First-principles data

DFT (PBEsol) gives the neutral La vacancy (12-fold site) in hexagonal La8Te (P-62m, #189) (27-atom supercell, Te-rich conditions) a formation energy of 1.22 eV. DFT (PBEsol) predicts that Zn replacing Al (site 3 of 3) in monoclinic GaAl3N4 (Pm, #6) (1 of 12 replaced) has a substitution energy of 4.55 eV. PBE+D3 gives B substituting for C (site 4 of 4) in Si2C3 (I-4m2) (16.7% B) (remark: doubtful) a net spin moment of the cell of 0.077 μB and a largest spin moment on one atom of 0.028 μB. r²SCAN+D3(BJ)-ATM predicts that the (1 1 0) tetragonal LaIrP surface (I41md, #109) (t_film = 5.8 Å) (remark: doubtful: it includes the strain energy of another functional's geometry) has a surface energy of 1.31 J/m2. r2SCAN meta-GGA gives a neutral As vacancy in marcasite-type RuAs2 (Pnnm) (24-atom cell) a mean outward shift of the defect site's first shell of neighbours of 0.175 Å and a largest shift of a host atom of 0.298 Å. r2SCAN meta-GGA gives orthorhombic NiGe (Pnma) a formation energy of -0.26 eV/atom. PET-OMat-S (machine-learned potential) gives the (1 0 0) orthorhombic Pt2GeSi surface (Pmn21, #31) (t_film = 5.4 Å) a surface energy of 1.18 J/m2. PBE+D3(BJ) gives Sc replacing Mo (site 2 of 4) in monoclinic Mo4Se3S5 (Cm, #8) (x_Sc = 12.5%) (remark: doubtful: the moment doesn't fit the electron count, so bands are partly filled on this k-mesh) a net spin moment of the cell of 2.053 μB and a largest spin moment on one atom of 0.378 μB. DFT (PBEsol) gives the (1 0 0) tetragonal PdNiGe surface (P4/nmm, #129) (t_film = 9.0 Å) a surface energy of 1.76 J/m2. HSE06@PBE gives the (11-20) trigonal GaAlN2 surface (P3m1, #156) (t_film = 7.8 Å) an ionization energy of 6.50 eV. DFT (PBEsol) predicts that thenardite (Na2SO4) (Fddd, #70) has a highest zone-centre vibration of the computed cell of 1123 cm⁻¹. DFT-LDA gives the (010) surface of TaNb2CN2 (Imm2) (8.8 Å film) (remark: doubtful: it includes the strain energy of another functional's geometry) a surface energy of 1.83 J/m2. PW91 gives the (010) surface of TiGeO4 (Cmmm) (12.9 Å film) (remark: doubtful: it includes the strain energy of another functional's geometry) a surface energy of 0.73 J/m2. PBE+D3(BJ) gives Cl replacing S (next to 3 W) in hexagonal TaWS4 (P-6m2, #187) (1 of 16 replaced) a lattice constant a of 3.224 Å, a lattice constant c of 11.90 Å, a mean distance from the doped site to its 3 nearest neighbours of 2.485 Å and a change in volume per atom of -1.329 %. WC gives a (001)-oriented slab of Na3PS4 (about 14 Å thick, orientation given in the ordered crystal's axes, with selenium in place of the outermost sulfur) an ionization energy of 5.76 eV. EAM (force field) gives tetragonal CoPtPdNi (P4mm, #99) (remark: without LO-TO splitting) a highest zone-center phonon frequency of 253 cm-1. GFN1-xTB (tight binding) gives cubic Ge7C (P-43m, #215) a density of states within about 0.4 eV of the Fermi level of 0.134 states/eV per atom, a shear modulus (Hill average) of 36.22 GPa, a Young's modulus (Hill average) of 94.97 GPa, a highest zone-centre vibration of the computed cell of 310.7 cm⁻¹, an energy of mixing from C and Ge in the Fd-3m structure of 428.7 meV/atom and a Poisson's ratio (Hill average) of 0.311. DFT-LDA gives the (0 1 0) orthorhombic ScAlN2 surface (Pmmn, #59) (t_film = 8.7 Å) (remark: doubtful: it includes the strain energy of another functional's geometry) a surface energy of 1.35 J/m2. DFT (PBEsol) gives Zr replacing Ti in tetragonal TaTiCN (P4/mmm, #123) (1 of 8 replaced) a density of states within about 0.4 eV of the Fermi level of 0.349 states/eV per atom. DFT (PBE) gives the (100) surface of LiFeAs (P4/nmm) (5.7 Å film) a net magnetic moment of 0.53 μB/atom. HSE06@PBE predicts that the (11-20) surface of Cs2FI (R-3m) (7.2 Å film) has a theoretical band gap of 4.15 eV. PET-OMat-S (machine-learned potential) predicts that orthorhombic Hg8SeSTe6 (Amm2, #38) has a volume of 34.8 Å³/atom. DFT-LDA gives beta-Si3N4 (P63/m) a formation energy of -1.49 eV/atom. Experiment gives Si3N4 (P63/m) a formation enthalpy of -828 kJ/mol (powder, 298.15 K, fluorine combustion calorimetry). DFT (PBE) gives the neutral Sc vacancy (site 3 of 3) in trigonal Sc2AlN3 (P-3m1, #164) (48-atom supercell, referenced to the pure elements) a formation energy of 9.27 eV. DFT (PBEsol) predicts that Mo replacing Ta in monoclinic AlTaO4 (P2/c, #13) (1 of 4 replaced) has a lattice constant a of 4.510 Å, a lattice constant b of 5.443 Å, a lattice constant c of 4.904 Å, a mean distance from the doped site to its 6 nearest neighbours of 1.976 Å and a change in volume per atom of -0.335 %. r2SCAN meta-GGA predicts that the (110) surface of zinc-blende ZnSe (F-43m) (6.0 Å film) has a mean distance to the nearest neighbour of 2.402 Å, a distance between the film's outermost nuclei of 4.293 Å and a shortest distance between two atoms of 2.382 Å. r2SCAN meta-GGA gives a (110)-oriented slab of LiCl (~7 Å thick, outermost Li replaced by Ag) an electron affinity of 3.71 eV. DFT (PBEsol) predicts that Sb substituting for S in a sheet of Nb2CS2 (12.5% Sb) has a height between the outermost atoms of 6.156 Å, a mean distance from the doped site to its 3 nearest neighbours of 2.896 Å and a change in area per atom of -0.199 %. DFT (PBEsol) gives the (11-20) rhombohedral NiFe surface (R-3m, #166) (t_film = 4.9 Å) a work function of 4.38 eV. DFT (PBE) gives Cd replacing Lu in trigonal LuF3 (P-3m1, #164) (+1.2% biaxial strain in the (0001) plane, 1/9 doping) (remark: doubtful) a net spin moment of the cell of 1 μB. DFT (PBE) gives the (1 1 0) rock-salt YN surface (Fm-3m, #225) (t_film = 6.9 Å) a mean distance to the nearest neighbour of 2.234 Å, a distance between the film's outermost nuclei of 4.987 Å and a shortest distance between two atoms of 2.227 Å. DFT-LDA predicts that tetragonal TaWC2 (P4/mmm, #123) has a volume of 10.4 Å³/atom.